Computed values

Compound  Symmetry  System  Theory  Theoretical band gap [eV]  lab value
stannite copper cadmium tin selenide  I-42m  -  BLYP  0.00  band gap = 0.89 eV
NbW₃O₈  R3m  -  HSE06+D3(BJ)  0.00  -
Mg₂Cd₂HgSeTe₄  Cm  -3% (010) biaxial strain, out-of-plane dimension fixed  DSH  2.10  -
MgHg₃Se₄  P-43m  -  HSE06  0.75  -
In2AlNAs2  P3m1  -  rev-vdW-DF2  0.00  -
MoAl  P4/nmm  -  LDA  0.00  -
Na₂LiTlI₄  Cmmm  biaxial ε∥ = -0.5%, (010) plane  HSE06  3.52  -
Sc₂Ti₂O₇  C2/m  using the Sc₂Si₂O₇ cell parameters  evGW0@PBEsol  6.25  -
CGe₉Si₂  P3m1  -  HSE03  0.00  -
TiGa₂Al  I4/mmm  -  r²SCAN  0.00  -
Ba2NH  P-3m1  -  HSE06  2.41  -
Cu2Al2SeS3  C2  -1% uniaxial strain along [010]  r²SCAN  2.05  -
Ag₂N₂C₂SO  Pm  -  rVV10  1.87  -
Na₂AcYTe₂S₂  P2/m  -  rVV10  1.51  -
NbNiCuAl  P6₃mc  -  HSE06  0.00  -
Sr₂CdP₂  Cmc2₁  -  PBEsol  0.92  -